Simulation summary

Within PET-MAD-S 1.6 (machine-learned potential), InS (Fm-3m) (lattice parameters set to InSe values) is found to have a Hill shear modulus of 16.70 GPa, a Young's modulus E in the Hill approximation of 44.19 GPa, an elastic stiffness coefficient c11 of 54.14 GPa, an elastic stiffness coefficient c12 of 35.33 GPa and an elastic stiffness coefficient c44 of 24.53 GPa.
CuIn2 (R3m) was studied in vdW-DF-cx (remark: doubtful: it includes the strain energy of another functional's geometry), where its ΔHf equals 0.1 eV/atom.
ScMn4Al8 (I4/mmm) was studied in DFT (PBE), where its net magnetization equals 0.0 μB per atom.
GaAs (ε_biax = +3% in the (001) plane, all other strains zero) was studied in MACE-MPA-0 (machine-learned potential), where its E_strain equals 16.52 meV/atom and its avg. in-plane stress (+ = tension) equals 3.420 GPa.
3C-GeC was studied in DFT (PBEsol), where its Hill shear modulus equals 151.5 GPa, its Young's modulus E in the Hill approximation equals 357.1 GPa, its ΔE relative to P3m1 equals -0.47 meV/atom, its Poisson's ratio from the Hill-averaged bulk and shear moduli equals 0.178 and its Vickers hardness (empirical model) equals 22.87 GPa.
Sr2HfPbO6 (C2/m) was studied in r2SCAN meta-GGA, where its average volume per atom equals 14 Å³/atom.
Within MACE-MPA-0 (machine-learned potential), ScAlNb2O8 (Cm) is found to have a ΔHf of -3.0 eV/atom.
SnCd2Se2Te (P3m1) was studied in DFT-LDA, where its ΔHf equals -0.4 eV/atom.
In the lab, unstrained NaNbO3 (Pbcm) shows a smallest direct gap of 4.45 eV (295 K, spectroscopic ellipsometry). tetragonal NaNbO3 (P4/mbm) (+1% biaxial strain in the (110) plane) was studied in HSE06@PBE, where its theoretical lowest direct bandgap equals 3.717 eV.
Within r2SCAN meta-GGA, ordered MgZr0.5Ti0.5O3 (I4mm) (remark: doubtful) is found to have a hole conductivity effective mass (directional harmonic mean) of 1.480 m₀.
Zr3Al3C5 (P6_3/mmc) (at 4.5 gigapascals) was studied in r2SCAN meta-GGA, where its average volume per atom equals 12 Å³/atom.
Ba2RuSnO6 (P4/mmm) was studied in DFT (PBEsol) (remark: doubtful: it includes the strain energy of another functional's geometry), where its ΔHf equals -2.1 eV/atom.
Experimentally, unstrained TiO2 (anatase, I41/amd) has a smallest direct gap of 3.5 eV. TiO2 (P4_2/mnm) (lattice parameters set to HfO2 values) was studied in HSE06 hybrid DFT, where its theoretical lowest direct bandgap equals 2.944 eV.
Within DFT (PBEsol), Co2PdNi (P2_1/m) is found to have an average volume per atom of 12 Å³/atom.
ordered In0.75Ga0.25P (I-43m) was studied in r2SCAN meta-GGA, where its average volume per atom equals 20 Å³/atom.
B2AlP2As (P3m1) (+2.4% uniaxial strain along [0001]) was studied in DFT (PBEsol), where its E_strain equals 7.338 meV/atom and its axial stress under uniaxial loading (tensile positive) equals 6.488 GPa.